Ga$_2$AlBP$_4$ [P-42m, #111] by GW (G0W0@r2SCAN) -> computed electronic band gap 1.77 eV
r-BN [R3m] by rev-vdW-DF2 -> computed electronic band gap 4.09 eV [measured: optical gap 5.95 eV (3-layer polytype, 8 K, micro-photoluminescence)]
BaCaHg$_2$Al$_2$ [P-3m1, #164] by HSE06 -> computed electronic band gap 0.00 eV
monoclinic zinc molybdate, -4.5% (100) biaxial strain by HSE06 -> computed electronic band gap 3.73 eV [measured: unstrained ZnMoO4 (wolframite, P2/c): band gap 3.22 eV]
GaAl$_2$PAs$_2$ [P3m1, #156], at a pressure of 1 GPa by PBEsol -> computed electronic band gap 1.14 eV
K2AgPO4 [I-42m] by PBEsol -> computed electronic band gap 1.61 eV
NaAgGa$_2$Te$_4$ [I-4, #82], -0.75% (001) biaxial strain by HSE06 -> computed electronic band gap 1.64 eV
NiB (nickel monoboride) [P6$_3$/mmc, #194] by mBEEF -> computed electronic band gap 0.00 eV [measured: NiB (Cmcm): band gap 0 eV (metallic, no gap)]
LuAl2Si2 [P-3m1], +1.6% biaxial strain in the (0001) plane, other dimensions held by LDA -> computed electronic band gap 0.00 eV
Cd$_4$SSe$_3$ [Pm, #6], -1.6% (001) biaxial strain by GW (G0W0@HSE06) -> computed electronic band gap 1.77 eV
Al$_2$BAs$_3$ [P3m1, #156] by PBEsol+D3(BJ) -> computed electronic band gap 0.43 eV
KPbIrH$_6$ [P3m1, #156] by HSE06 -> computed electronic band gap 2.75 eV
SnSe$_2$ (tin diselenide) [R-3m, #166] by HSE06+D3(BJ) (remark: doubtful) -> computed electronic band gap 0.76 eV [measured: SnSe2 (P-3m1): band gap 1.23 eV (piezoreflectance and absorption)]
2H-tungsten diselenide, +1.5% shear deformation between [11-20] and [0001] by LDA -> computed electronic band gap 0.97 eV [measured: WSe2 (P63/mmc): band gap 1.2 eV (n-type)]
MgCdSe$_2$ [R3m, #160] by HSE06 -> computed electronic band gap 2.30 eV
InBiO2 [P63/mmc] by HSE06 -> computed electronic band gap 0.00 eV
CaO2 [Immm], at 5 GPa by vdW-DF-cx -> computed electronic band gap 1.80 eV
Mg$_4$ZnO$_5$ [C2/m, #12] by LAK -> computed electronic band gap 4.64 eV
Ba$_2$SeS [P4/mmm, #123] by revPBE0 -> computed electronic band gap 3.75 eV
MoTe$_2$ (molybdenum ditelluride) [P-6m2, #187], +2% (0001) biaxial strain by RS-DDH -> computed electronic band gap 1.20 eV [measured: unstrained MoTe2 (phase not stated): band gap 1.0 eV (bulk)]
RbAuC$_2$ [P4/mmm, #123] by PBEsol -> computed electronic band gap 1.91 eV
AuSeO$_3$ [P2$_1$/m, #11] by HISS -> computed electronic band gap 0.00 eV
Cs$_2$Sr$_2$PAs [P4mm, #99] by HSE06 -> computed electronic band gap 1.74 eV
Ga$_2$Al$_2$N$_3$Sb [Cm, #8] by HSE03+SOC -> computed electronic band gap 0.00 eV
Pb$_5$S$_4$Te [I-4m2, #119] by HISS -> computed electronic band gap 1.04 eV
Sc2Ag2AlGa [Amm2] by LDA -> computed electronic band gap 0.00 eV
Ba$_3$Al$_2$MoO$_9$ [P-3m1, #164] by HSE06 -> computed electronic band gap 3.04 eV
MgHg2Te3 [Imm2] by PBEsol -> computed electronic band gap 0.20 eV
AuAgCl$_6$ [R-3, #148], under biaxial strain of -1.5% in the (0001) plane, other dimensions fixed by PBEsol -> computed electronic band gap 0.31 eV
Ga$_5$N$_3$As$_2$ [R3m, #160], same cell size and shape as Ga$_5$N$_3$P$_2$ by HISS -> computed electronic band gap 0.00 eV
HfMoSe2Te2 [P3m1] by HSE06 -> computed electronic band gap 0.00 eV
NaZn2GaO4 [I-42m] by LDA -> computed electronic band gap 1.71 eV